First-principles data

When UCo2Ni2In (Imm2) is calculated with r²SCAN, the volume is 13.8 Å³/atom.

We ran PBEsol on BaSrRu₂O₆ (#44) (uniaxial [001] strain of -0.75%) and found that its volume is 12.3 Å³/atom.

We ran PET-OMat-S (machine-learned potential) on Rh₃Ni₃Ru₂Al₈ (#123) (83% unlike-species pairs, P4/mmm ordering) and found that its volume is 13.0 Å³/atom.

Experiment gives PbFBr (P4/nmm) a volume of 22.10 Å³/atom (diffraction). When PbFBr (C2/m) is calculated with r2SCAN+rVV10, the volume is 26.5 Å³/atom.